DFT results

HfSnSe2Te2, two-dimensional structure by r2SCAN (remark: doubtful) → density of states within about 0.2 eV of the Fermi level 0.151 states/eV per atom
Hf4AlN3 in P6_3/mmc by MACE-MPA-0 (machine-learned potential) (remark: without LO-TO splitting) → top optical phonon 477 cm⁻¹
Li3Pb in Fm-3m by r2SCAN+D3(BJ) → volume 18 Å³ per atom [observed: volume 18.69 Å³/atom (diffraction)]
Sc2AlGa2N5 in R3m by PBEsol → calculated smallest direct gap 2.134 eV
HfTe2 in P-3m1 by vdW-DF-cx → density of states within about 0.2 eV of the Fermi level 0.284 states/eV per atom
Sr2TiNbO6 in P4/mmm by PBE → lattice constant a 4.007 Å, lattice constant c 8.007 Å, density 5.322 g/cm³, mean distance to the nearest neighbour 2.149 Å, shortest distance from Ti to its first shell of neighbours 1.993 Å, longest distance from Ti to its first shell of neighbours 2.004 Å
Zn2SeTe in P3m1, pressurized to 6 GPa by PW91 → lowest optical phonon at the zone centre (negative if imaginary) 31.35 cm⁻¹
Zn2Hg2Se3Te in Pm, -1.2% [100] uniaxial strain by PBEsol → volume 27 Å³ per atom